{"formula": "(100) tetragonal Cs2TeCl4Br2 surface", "sg": "I4/mmm", "case": "11.3 Å slab", "xc": "HSE06", "ionization potential [eV]": 6.76}
{"formula": "rhombohedral Mn-Fe-Pd-Ni compound Mn2FePd3Ni3", "sg": "R32", "xc": "MACE-MPA-0 (machine-learned potential)", "remark": "not the ground state", "volume [Å³ per atom]": 13.5}
{"formula": "(100) monoclinic Co-Pt-Ni compound Co2Pt2Ni5 surface", "sg": "C2/m", "case": "10.2 Å slab", "xc": "HISS", "remark": "doubtful: it includes the strain energy of another functional's geometry", "surface energy [J/m²]": 1.53}
{"formula": "Ti4AuInC2", "sg": "P-6m2", "xc": "WC", "remark": "doubtful: it includes the strain energy of another functional's geometry", "formation energy [eV per atom]": -0.75}
{"formula": "Ba2SrB2O6", "sg": "C2/m", "xc": "HISS+SOC", "calculated smallest direct gap [eV]": 6.092}
{"formula": "orthorhombic Co-Ni-Pt compound Co10Ni3Pt3", "sg": "Imm2", "xc": "MACE-MPA-0 (machine-learned potential)", "volume [Å³ per atom]": 12.0}
{"formula": "(100) tetragonal ZrCuSiP surface", "sg": "P4/nmm", "case": "3.6 Å slab", "xc": "r2SCAN", "mean distance to the nearest neighbour [Å]": 2.371, "distance between the film's outermost nuclei [Å]": 2.703, "shortest distance between two atoms [Å]": 2.277}
{"formula": "orthorhombic titanium molybdenum silicide (Ti3MoSi4)", "sg": "Pmmm", "xc": "HSE06", "density of states within about 0.4 eV of the Fermi level [states/eV per atom]": 0.403}
{"formula": "GeAs2", "sg": "Pbam", "case": "sheet, 2 layers", "xc": "rVV10", "calculated band gap [eV]": 0.64, "observed": "bulk GeAs2 (Pbam): band gap = 1.06 eV"}
{"formula": "NbW2Rh3Al6", "sg": "Cmmm", "xc": "HSE06", "calculated band gap [eV]": 0.00}
{"formula": "(11-20) wurtsalt ZnZrN2 surface", "sg": "P3m1", "case": "9.8 Å slab", "xc": "SCAN+rVV10", "ionization potential [eV]": 4.57}
{"formula": "cubic vanadium manganese cobalt silicide (VMnCoSi)", "sg": "F-43m", "case": "(110) slab, 4.0 Å slab", "xc": "vdW-DF", "remark": "doubtful: it includes the strain energy of another functional's geometry", "surface energy [J/m²]": 2.06}
{"formula": "(10-10) trigonal Ru-Co-Al compound Ru2CoAl3 surface", "sg": "P-3m1", "case": "10.8 Å slab", "xc": "SOGGA", "density of states within about 0.2 eV of the Fermi level [states/eV per atom]": 0.843}
{"formula": "orthorhombic ordered Cs0.5Rb0.5BrF", "sg": "Cmcm", "xc": "r2SCAN", "shear modulus (Hill average) [GPa]": 7.84, "Young's modulus (Hill average) [GPa]": 20.93, "energy of mixing from RbBrF and CsBrF in the I4/mmm structure [meV/atom]": 7.827, "Poisson's ratio (Hill average)": 0.334, "longitudinal speed of sound in a polycrystal [km/s]": 2.813, "transverse speed of sound in a polycrystal [km/s]": 1.404}
{"formula": "Sr3Cu2Ge3", "sg": "Cmcm", "case": "(001) surface, 7.9 Å film", "xc": "HSE12s", "calculated band gap [eV]": 0.00}
{"formula": "HfTaS2Se2", "sg": "P3m1", "case": "neutral Se vacancy (next to 3 Hf), 24-atom cell", "xc": "rVV10", "density of states within about 0.4 eV of the Fermi level [states/eV per atom]": 0.545}
{"formula": "monoclinic TaSn2S4Se2", "sg": "Cm", "case": "nanosheet, 1-layer slab", "xc": "rVV10", "calculated band gap [eV]": 0.00}
{"formula": "monoclinic SbSe2", "sg": "C2/m", "case": "nanosheet, 1-layer slab", "xc": "HSE12", "calculated band gap [eV]": 1.90}
{"formula": "orthorhombic palladium platinum silver oxide (PdPt2AgO6)", "sg": "Cmmm", "xc": "OFR2", "remark": "doubtful: it includes the strain energy of another functional's geometry", "energy of mixing from Pt3AgO6 and Pd3AgO6 in the Cmmm structure [meV/atom]": -20.83}
{"formula": "rhombohedral niobium tungsten titanium carbide (Nb2WTiC4)", "sg": "R3m", "xc": "PET-OMAD-S (machine-learned potential)", "elastic constant C44 [GPa]": 180.7, "Poisson's ratio (Hill average)": 0.278, "longitudinal speed of sound in a polycrystal [km/s]": 7.240, "transverse speed of sound in a polycrystal [km/s]": 4.015, "elastic Debye temperature [K]": 607.5}
{"formula": "monoclinic Sb6S4Te5", "sg": "C2/m", "case": "nanosheet, 1-layer slab", "xc": "r2SCAN", "ionization potential [eV]": 5.43}
{"formula": "(010) monoclinic ordered In0.5Ga0.5P surface", "sg": "Cm", "case": "4.0 Å slab", "xc": "HSE06", "calculated band gap [eV]": 2.54, "observed": "bulk In0.5Ga0.5P (alloy, F-43m): band gap = 1.92 eV (298 K, totally disordered alloy, near 1:1 Ga:In)"}
{"formula": "(110) cubic Sc-Co-Ga compound Sc2CoGa surface", "sg": "Fm-3m", "case": "4.5 Å slab", "xc": "HSE06", "remark": "not the ground state", "work function [eV]": 3.49}
{"formula": "monoclinic CdHg6SeTe4S2", "sg": "Cm", "xc": "PET-OMat-S+D3(BJ) (machine-learned potential)", "volume [Å³ per atom]": 31.4}
{"formula": "trigonal Ti-Ta-Ru-Al compound Ti2TaRu6Al3", "sg": "P-3m1", "case": "neutral aluminum vacancy (site 2 of 2), 36-atom supercell, referenced to the pure elements", "xc": "PBEsol", "formation energy [eV]": 5.10}
{"formula": "(100) tetragonal Nb-Ru-Ni-Al compound NbRuNiAl surface", "sg": "I-4m2", "case": "4.0 Å slab", "xc": "r2SCAN", "work function [eV]": 3.91}
{"formula": "InSn2Sb", "sg": "I-42d", "case": "(110) surface, 7.0 Å film", "xc": "LDA", "calculated band gap [eV]": 0.00}
{"formula": "Y10CdAg", "sg": "I4/mmm", "xc": "PET-MAD-S 1.6 (machine-learned potential)", "formation energy [eV per atom]": -0.08}
{"formula": "Ag-In compound AgIn5", "case": "(110)-oriented film, ~9 Å thick", "xc": "PBEsol", "work function [eV]": 4.06}
{"formula": "Cd5ZnTe6", "sg": "R3", "case": "Se substituting for Te (site 3 of 4), 1 in 12", "xc": "B3LYP", "calculated gap between filled and empty levels [eV]": 1.841}
{"formula": "(10-11) rhombohedral Pd-Au-Sn compound Pd8AuSn6 surface", "sg": "R-3", "case": "12.4 Å slab", "xc": "BEEF-vdW", "work function [eV]": 4.64}
{"formula": "BaPtZn", "sg": "P63/mmc", "case": "neutral Ba vacancy (site 2 of 2), 36-atom cell", "xc": "r2SCAN", "density of states within about 0.4 eV of the Fermi level [states/eV per atom]": 0.330}